{"formula": "Bi2Ba", "sg": "P2_1/m", "xc": "MACE-MPA-0 (machine-learned potential)", "volume [Å3/atom]": 39}
{"formula": "MnCo3Pd", "sg": "Imm2", "case": "-2.4% biaxial strain in the (010) plane", "xc": "MACE-MPA-0 (machine-learned potential)", "volume [Å3/atom]": 12}
{"formula": "SnCd2Pb2Se5", "sg": "P-1", "case": "at 1 GPa", "xc": "SG4", "CBM effective mass [m_0]": 0.30}
{"formula": "Ni3CoFe", "sg": "R3m", "case": "at 16 GPa", "xc": "r²SCAN", "total magnetic moment per atom [μ_B/atom]": 1.3}
{"formula": "InZr6Si", "sg": "P-6m2", "xc": "HSE06", "average DOS within approximately ±0.2 eV of the Fermi level [states/eV per atom]": 0.435}
{"formula": "C20H18", "sg": "C2", "case": "+1.2% biaxial strain in the (001) plane", "xc": "rVV10", "computed bandgap [eV]": 2.8}
{"formula": "AgGdO2", "sg": "R-3m", "xc": "SevenNet-l3i5 (machine-learned potential)", "Hill shear modulus [GPa]": 26.53, "Young's modulus E in the Hill approximation [GPa]": 73.29, "elastic stiffness c11 [GPa]": 148.8, "elastic stiffness c12 [GPa]": 60.13, "elastic stiffness c13 [GPa]": 74.34, "elastic stiffness c33 [GPa]": 235.9}
{"formula": "SrTlO6Br", "sg": "P312", "xc": "PBEsol", "remark": "doubtful: two programs disagree under PBEsol", "volume [Å3/atom]": 15}
{"formula": "Li4EuP3", "sg": "P4/mmm", "xc": "PBEsol", "total magnetic moment per atom [μ_B/atom]": 0.8}
{"formula": "Ni2PtRu3", "sg": "P3m1", "xc": "LDA", "volume [Å3/atom]": 13}
{"formula": "potassium hexafluorotantalate", "sg": "R-3m", "xc": "r²SCAN", "remark": "doubtful", "harmonic average of the effective mass of holes over crystal directions [m_0]": 4.831}
{"formula": "corundum-type vanadium sesquioxide", "case": "at 3 GPa", "xc": "HSE06", "total magnetic moment per atom [μ_B/atom]": 0.8}
{"formula": "ilmenite-type lithium niobate", "sg": "R-3", "case": "+1.5% uniaxial strain along [1-100]", "expt.": "unstrained LiNbO3 (R3c): smallest direct gap = 3.8 eV (single crystal, optical absorption)", "xc": "QSGW", "computed smallest direct gap [eV]": 6.938}
{"formula": "Al7Sb5As2", "sg": "R3m", "xc": "TPSSh", "computed bandgap [eV]": 1.2}
{"formula": "simple cubic barium bismuthate", "expt.": "BaBiO3 (C2/m): volume = 16.35 Å³/atom (diffraction)", "xc": "PBEsol", "volume [Å3/atom]": 17}
{"formula": "PtTiSe4", "sg": "P2/m", "case": "on the lattice of TiPtS4", "xc": "r2SCAN+D3(BJ)", "average DOS within approximately ±0.2 eV of the Fermi level [states/eV per atom]": 0.178}
{"formula": "tetracyanoethylene", "sg": "P2_1/c", "xc": "r2SCAN+D3(BJ)", "K0 [GPa]": 9}
{"formula": "AlNi7", "sg": "Fm-3m", "xc": "MEAM (force field)", "Hill shear modulus [GPa]": 65.02, "Young's modulus E in the Hill approximation [GPa]": 174.3, "elastic stiffness c11 [GPa]": 212.1, "elastic stiffness c12 [GPa]": 166.5, "elastic stiffness c44 [GPa]": 126.7, "νH": 0.340}
{"formula": "Ti4RuAu", "sg": "P4/mmm", "xc": "PBEsol+DMFT", "largest local d moment surviving at long times in the paramagnet [Bohr magnetons]": 0.100, "instantaneous d-shell moment (maximum over sites) [Bohr magnetons]": 1.670, "quasiparticle mass renormalization": 1.157}
{"formula": "platinum ditelluride", "sg": "P-3m1", "case": "+2% biaxial strain in the (0001) plane", "expt.": "unstrained PtTe2 (P-3m1): volume = 24.43 Å³/atom (diffraction)", "xc": "OFR2", "volume [Å3/atom]": 25}
{"formula": "Nb2MnTe4", "sg": "C2/m", "case": "spins up-up-down", "xc": "PBEsol", "highest spin magnetic moment among all atomic sites [Bohr magnetons]": 3.669, "energy relative to the ferromagnetically initialized state [meV per Mn atom]": -16.05, "average DOS within approximately ±0.4 eV of the Fermi level [states/eV per atom]": 0.560, "spin polarization near the Fermi level [%]": -1.98}
{"formula": "PdNb", "sg": "P2/m", "xc": "SCAN", "heat of formation [eV per atom]": -0.3}
{"formula": "WTa2S4Te2", "sg": "P3m1", "xc": "rev-vdW-DF2", "volume [Å3/atom]": 22}
{"formula": "TeP2O6F2", "sg": "P-3", "xc": "HSE06+D3", "volume [Å3/atom]": 15}